According to MEAM (force field), Ti₃Pd₅ in P4/mmm ((110) plane strained biaxially by +0.8%) has a volume of 15.4 Å³/atom.
According to r2SCAN+D3(BJ)-ATM, CaAlNO in Pmc2₁ has a volume of 13.2 Å³/atom.
At the DFT-LDA level, TiF in R3̄m (6 GPa) shows a volume of 11.6 Å³/atom.
At the DFT-LDA level, Mo3S3Se2Te in Cm shows a volume of 19.2 Å³/atom.
At the PET-OMat-S (machine-learned potential) level, CaAgZnSi2 in I-4m2 shows a volume of 18.8 Å³/atom.
At the HSE06 hybrid DFT level, MgNiTh2N4 in Pmm2 shows a volume of 14.9 Å³/atom.
According to GGA-PBEsol, GeSi2 in Imma has a volume of 20.9 Å³/atom.
According to SCAN+rVV10, Ta2Se in P4/nmm has a volume of 18.8 Å³/atom. When Ta2Se (P4/nmm) is measured, the volume is 18.67 Å³/atom (diffraction).
At the HISS level, stannite Cu₂CdSnS₄ shows a volume of 21.3 Å³/atom.
At the rVV10 level, WPtMo₂S₈ in P6̄m2 shows a volume of 18.9 Å³/atom.
At the GGA-PBEsol level, Cu₂ZnSnSe₃S in Cm shows a volume of 21.8 Å³/atom.
At the GGA-PBEsol level, AuSn in R-3m shows a volume of 22.3 Å³/atom. As measured, AuSn (P63/mmc) has a volume of 22.35 Å³/atom (diffraction).
According to HSE06+D3(BJ), TiPtS3Te in P3m1 has a volume of 19.7 Å³/atom.
According to r2SCAN meta-GGA, NiCuTe in F-43m (-2% biaxial strain in the (001) plane) has a volume of 16.3 Å³/atom.
At the BEEF-vdW level, Sr₂Ca₂Zn₂BiAs₃ in Cm shows a volume of 27.6 Å³/atom.
At the PET-OMAD-S (machine-learned potential) level, HgSnSe in Cmme shows a volume of 25.9 Å³/atom.
According to r2SCAN meta-GGA, Ca₂PdSi in Amm2 has a volume of 24.8 Å³/atom.
At the HSE06 hybrid DFT level, MgSnO₃ in Pnma shows a volume of 10.9 Å³/atom.
At the PET-MAD-S 1.6 (machine-learned potential) level, RaSnF₆ in R3̄ (6 GPa) shows a volume of 13.9 Å³/atom.
According to r2SCAN+SOC, LiMgLaPd₂ in I4̄m2 (-0.8% uniaxial strain parallel to [100]) has a volume of 20.4 Å³/atom.
At the GGA-PBEsol level, Cu₄Zn₂SiGeSe₅S₃ in P1 shows a volume of 19.8 Å³/atom.
At the r2SCAN meta-GGA level, La₇YSe₁₂ in C2 shows a volume of 34.6 Å³/atom.
At the DFT-LDA level, Bi₂GeS in I4̄2d (remark: doubtful: it relaxed to a cell whose proportions differ from the given one's by over 8%) shows a volume of 31.8 Å³/atom.
At the GGA-PBEsol level, ScTi₂InC in P4/mmm shows a volume of 15.8 Å³/atom.
At the r2SCAN meta-GGA level, LaNaO₂ in R3̄m shows a volume of 20.1 Å³/atom.
At the r2SCAN meta-GGA level, CsMgAuSeS in C2/m shows a volume of 28.9 Å³/atom.
According to SCAN+rVV10, wolframite-type MgWO4 in P2/c (+1% biaxial strain in the (001) plane) has a volume of 10.9 Å³/atom. Experiment gives unstrained MgWO4 (P2/c) a volume of 11.00 Å³/atom (diffraction).
According to SevenNet-l3i5 (machine-learned potential), CaLuSe2 in R-3m has a volume of 24.1 Å³/atom.
According to rMS-RPBEl, RbLiCdSeS in C222₁ has a volume of 27.8 Å³/atom.
At the r2SCAN meta-GGA level, In₂AlPSb₂ in I4̄m2 shows a volume of 30.0 Å³/atom.
At the PET-OMat-S (machine-learned potential) level, K₃RbBeP₂ in R3m shows a volume of 33.8 Å³/atom.
At the GGA-PBEsol level, 2H delafossite AgAlO₂ (+2% uniaxial strain parallel to [0001]) shows a volume of 11.1 Å³/atom. Experimentally, unstrained AgAlO2 (P63/mmc) has a volume of 11.09 Å³/atom (diffraction).